According to DFT-r2SCAN, CdAuSr (Pnma, #62) has a heat of formation of -0.65 eV/atom.
At the DFT-r2SCAN level, CaN8 (I4/mmm) shows a heat of formation of -0.19 eV/atom.
At the r²SCAN+rVV10 level, Cu$_2$BaO$_2$ (I4$_1$/amd, #141) shows a heat of formation of -1.52 eV/atom.
According to r²SCAN+D4, β-oxalic acid (C$_2$H$_2$O$_4$) has a heat of formation of -1.07 eV/atom. When it is measured, the formation enthalpy is -827.5 kJ/mol (powder, 298.15 K, solution calorimetry).
At the DFT-r2SCAN level, filled β-Mn-type Re$_2$Mo$_3$C shows a heat of formation of 0.00 eV/atom.
According to r²SCAN+rVV10, TiNaNSe (Pmmn, #59) has a heat of formation of -1.50 eV/atom.
At the optB86b-vdW level, ZrSiTe (P4/nmm, #129) shows a heat of formation of -0.84 eV/atom.
According to DFT-r2SCAN, CuScP$_2$ (P2$_1$/m, #11) has a heat of formation of -0.89 eV/atom.
At the DFT-HSE06 level, Rb4ZnSbCl3 (Pmn21) shows a heat of formation of -1.50 eV/atom.
At the DFT-PBE level, SnNa$_4$Sb$_3$ (Pmm2, #25) shows a heat of formation of -0.30 eV/atom.
At the r²SCAN+rVV10 level, Cu$_2$RbCsSe$_2$ (P2$_1$/m, #11) shows a heat of formation of -0.81 eV/atom.
At the r²SCAN+rVV10 level, YCa$_4$O$_4$N (I4/mmm, #139) shows a heat of formation of -3.01 eV/atom.
At the r²SCAN+rVV10 level, ThHO (F-43m) shows a heat of formation of -2.25 eV/atom.
At the r²SCAN+rVV10 level, TaSbO4 (C2/c) shows a heat of formation of -2.35 eV/atom.
According to DFT-r2SCAN, IrRh$_2$O$_6$ (C2/m, #12) has a heat of formation of -0.92 eV/atom.
At the DFT-r2SCAN level, Cu$_3$P (P6$_3$/mmc, #194) shows a heat of formation of -0.01 eV/atom. As measured, Cu3P (P63cm) has a formation enthalpy of -30.82 kcal/mol (298 K).
According to DFT-r2SCAN, IrCuBa$_2$N$_2$ (Pmmm, #47) has a heat of formation of -0.53 eV/atom.
According to DFT-r2SCAN, CaSiB (Immm, #71) has a heat of formation of -0.41 eV/atom.
At the r²SCAN+rVV10 level, BiCaLiTe (P4/nmm, #129) shows a heat of formation of -1.11 eV/atom.
According to r²SCAN+rVV10, CsLiO (Cmce) has a heat of formation of -1.57 eV/atom.
At the DFT-r2SCAN level, Nb$_4$In$_2$O$_{11}$ (R$\bar{3}$c, #167) shows a heat of formation of -2.52 eV/atom.
At the DFT-r2SCAN level, NiMnCaGe$_2$ (P4/nmm, #129) shows a heat of formation of -0.53 eV/atom.
According to DFT-r2SCAN, OsSrSi$_3$ (I4mm, #107) has a heat of formation of -0.38 eV/atom.
According to r²SCAN+rVV10, KTeS (I$\bar{4}$2d, #122) has a heat of formation of -0.78 eV/atom.
At the rev-vdW-DF2 level, K2MgPdF6 (I4/mmm) (no spin) shows a heat of formation of -2.64 eV/atom.
At the DFT-r2SCAN level, Pb$_3$La$_5$C (P6$_3$/mcm, #193) shows a heat of formation of -0.68 eV/atom.
According to DFT-r2SCAN, CoWB (Pnma, #62) has a heat of formation of -0.37 eV/atom.
According to DFT-HSE06, ScCaNaF$_6$ (P3, #143) has a heat of formation of -3.80 eV/atom.
According to r²SCAN+rVV10, KGeP (R3m, #160) has a heat of formation of -0.38 eV/atom.
At the DFT-r2SCAN level, AgRhS2 (P21/m) shows a heat of formation of -0.47 eV/atom.
At the DFT-HSE06 level, Ti$_2$CsO$_3$F$_3$ (F$\bar{4}$3m, #216) shows a heat of formation of -3.30 eV/atom.
At the DFT-r2SCAN level, Lu$_4$Se$_3$S (Pm$\bar{3}$m, #221) shows a heat of formation of -1.81 eV/atom.